Simulation summary

Calculations on Mg3Ni5PdSb3 in Imm2 with MACE-MPA-0 (machine-learned potential) yield an enthalpy of formation of -0.29 eV per atom.
With DFT-PBEsol, we obtain for YMoN3 in Cmcm a lowest zone-center optical phonon frequency (negative if imaginary) of 90.32 cm-1.
Calculations on BSe in R-3m with r2SCAN+rVV10 yield a mean atomic volume of 16.3 A^3/atom.
When unstrained Ag2ZnSiS4 (Pc) is measured, the optical gap is 3.28 eV (at an unstated temperature, by diffuse reflectance spectroscopy). Calculations on wurtz-kesterite Ag₂ZnSiS₄ (+1.5% biaxial strain in the (010) plane) with hybrid DFT (HSE06) yield a calculated energy gap of 2.83 eV.
With DFT (r2SCAN), we obtain for CdCu₂SiSe₄ in #121 a lowest zone-center optical phonon frequency (negative if imaginary) of 46.81 cm-1.
With PET-OMat-S (machine-learned potential), we obtain for Ba₄AgAu₃As₂P₂ in #44 an enthalpy of formation of -0.87 eV per atom.
With r2SCAN+D3(BJ)-ATM, we obtain for HfTe3 in P21/m an average DOS within approximately ±0.4 eV of the Fermi level of 0.292 states/eV per atom.
Calculations on Ag2AlBTe2Se2 in C2 with DFT (LDA) (remark: doubtful) yield a reciprocal of the direction-averaged inverse hole effective mass of 0.646 m0.
Calculations on AgPN₂ in #122 with RPA@r2SCAN yield an enthalpy of formation of -0.06 eV per atom.
With DFT (LDA), we obtain for CdBeSSe in #31 a me* of 0.20 m0.
Calculations on Zn₂HgSeTe₂ in #8 with DFT (r2SCAN) yield a me* of 0.07 m0.
Calculations on Sc₆AlN₇ in #148 with r2SCANh yield a calculated energy gap of 1.18 eV.
With TM, we obtain for NbRu₃Si₄ in #146 (remark: doubtful: it includes the strain energy of another functional's geometry) an enthalpy of formation of -0.68 eV per atom.
In the lab, PdSe2 (Pbca) shows a volume of 21.20 Å³/atom (diffraction). Calculations on 1T-PdSe₂ with rVV10 yield a mean atomic volume of 21.0 A^3/atom.
Calculations on Fe6InSi in P4/mmm with DFT-PBEsol yield a lowest zone-center optical phonon frequency (negative if imaginary) of 96.91 cm-1.
With hybrid DFT (HSE06), we obtain for BaZnSn in #194 an average DOS within approximately ±0.2 eV of the Fermi level of 0.169 states/eV per atom.